1. Rb2NaBi (P63/mmc), on the lattice of K2NaBi: DFT-LDA calculated band gap 0.00 eV
2. Pb3Zn2S2Te3 (Cm): evGW@r2SCAN calculated band gap 1.04 eV
3. Cr3Te2Se2 (C2/m), spins ferromagnetic: DFT (PBEsol) calculated band gap 0.00 eV
4. nickel carbodiimide (P6_3/mmc), on the lattice of PbCN2: r2SCAN+rVV10 calculated band gap 0.42 eV
5. TiSnTaSe6 (P3m1): HISS calculated band gap 0.00 eV
6. BaBi2 (P21/m): hybrid DFT (HSE06) calculated band gap 0.00 eV
7. ZrSe (P6_3/mmc): hybrid DFT (HSE06) calculated band gap 0.00 eV
8. Na3TeF (Pm-3m): DFT-LDA calculated band gap 2.30 eV
9. AlAuB4 (P6/mmm), on the lattice of MgAuB4: hybrid DFT (HSE06) calculated band gap 0.00 eV
10. Zr5Bi (Cmmm): hybrid DFT (HSE06) calculated band gap 0.00 eV
11. BaO6Br2 (C2/c): hybrid DFT (HSE06) calculated band gap 6.17 eV
12. Sn3As4 (P-43m), at 3 GPa: WC calculated band gap 0.52 eV
13. SnHg3Se2Te2 (Cmm2): DFT-LDA (remark: doubtful: it relaxed to a cell whose proportions differ from the given one's by over 8%) calculated band gap 0.00 eV
14. MoAu3 (R-3m): DFT (r2SCAN) calculated band gap 0.00 eV
15. Pb5Sn2Se7 (Immm), Immm order with 48% unlike pairs: hybrid DFT (HSE06) calculated band gap 0.36 eV
16. zircon scandium vanadate, +3% biaxial strain in the (110) plane: B1WC calculated band gap 3.97 eV [measured: unstrained ScVO4 (I41/amd): optical gap 3.49 eV (77 K, lowest band of the luminescence excitation spectrum)]
17. SnPt2SSe5 (P3m1), +3% biaxial strain in the (0001) plane, other dimensions held: LDA+SOC calculated band gap 0.00 eV
18. MgHgS2 (Cm): DFT (PBEsol) calculated band gap 1.06 eV
19. In5Ga3Se7S (P3m1): GW (G0W0 from PBEsol) calculated band gap 1.27 eV
20. ZrMnPd6 (P4/mmm): hybrid DFT (HSE06) calculated band gap 0.00 eV
21. Sr2Co3O5 (Cmmm): DFT (r2SCAN) calculated band gap 0.00 eV
22. ZrRuCoAl (F-43m): HISS (remark: doubtful: the cell isn't fully relaxed) calculated band gap 0.97 eV
23. RbH2I (Pmmn): DSH calculated band gap 7.31 eV
24. Ca2ZrSnO6 (Pmm2): evGW@r2SCAN calculated band gap 5.76 eV
25. Mo4Co2NiRu (Pmm2): r2SCAN+rVV10 calculated band gap 0.00 eV
26. NaLiSnTeO6 (R3): hybrid DFT (HSE06) calculated band gap 4.64 eV
27. BaCuNiF6 (C2): PBEsol+U calculated band gap 0.00 eV
28. MoIr7 (P-6m2), on the lattice of MoCo7: HSE12s calculated band gap 0.00 eV
29. NaGaCr2O8 (C2/m): DFT (PBEsol) calculated band gap 2.12 eV
30. BaSr3O3 (R3m): GW (G0W0 from PBEsol) calculated band gap 0.74 eV
31. barium oxide (Pm-3m), on the lattice of SrO: B1WC calculated band gap 2.79 eV [measured: unstrained BaO (Fm-3m): band gap 3.95 eV]
32. C10H2Cl2O2S2 (P21/c): MVS calculated band gap 1.01 eV